First-principles data

LiCo6P4 [P-6m2], +4.5% (10-10) biaxial strain | PET-OMAD-S (machine-learned potential) | strain energy per atom 46.09 meV/atom | average in-plane stress (tensile positive) 14.27 GPa
ZrHf5N6 [C2/m] | DFT-PBE | calculated bandgap energy 0.0 eV
NiAl [R-3m] | DFT-PBE (remark: doubtful) | ⟨vF⟩ 4.053 10⁵ m/s
BaPb3 [R-3m], +2% uniaxial strain along [0001] | TPSS | density of states N(E) averaged over approximately EF ± 0.4 eV 0.509 states/eV per atom | strain energy per atom 2.418 meV/atom | uniaxial stress σ (positive in tension) 1.141 GPa
BaPbTi2O6 [P4/mmm], external pressure of 5 GPa | DFT-PBEsol | volume per atom 12 A^3/atom
Li2SrSnS4 [I-42m], external pressure of 1 GPa | DFT-r2SCAN | volume per atom 22 A^3/atom; vs measured: Li2SrSnS4 (I-42m) at ambient pressure: volume 21.94 Å³/atom (296 K, diffraction)
Au3TaSe3S [R3m] | revPBE | effective mass of electrons 0.19 m0
Ti3Mo3SiGe2 [P-62m] | DFT-r2SCAN | volume per atom 15 A^3/atom
PdNiSn2 [Pmn21] | PET-OMat-S (machine-learned potential) | minimum optical phonon frequency ω_min at the Γ point (imaginary modes negative) 72.90 cm⁻¹
PdNiGeSi [P21/m], under biaxial strain of +4.5% in the (001) plane, other dimensions fixed | DFT-PBE | density of states N(E) averaged over approximately EF ± 0.2 eV 0.382 states/eV per atom | strain energy per atom 51.06 meV/atom | average in-plane stress (tensile positive) 11.14 GPa
Cd4S3Te [Cm] | DFT (LDA) | reciprocal of the direction-averaged inverse hole effective mass 0.234 m0
TiAl3 [Pmm2] | DFT-r2SCAN | density of states N(E) averaged over approximately EF ± 0.2 eV 0.608 states/eV per atom | polycrystalline shear modulus in the Voigt-Reuss-Hill approximation 69.29 GPa | VRH-averaged elastic modulus E 171.4 GPa | relative energy E_rel (reference: I4/mmm structure) 173.8 meV/atom | Hill-averaged Poisson ratio 0.237 | longitudinal wave speed cL in a polycrystal 7.745 km/s; vs measured: TiAl3 (I4/mmm): Young's modulus 217 GPa; TiAl3 (tI8, I4/mmm): shear modulus 93 GPa (polycrystal, average of single-crystal constants); TiAl3 (I4/mmm): Poisson's ratio 0.196 (ultrasonic pulse echo)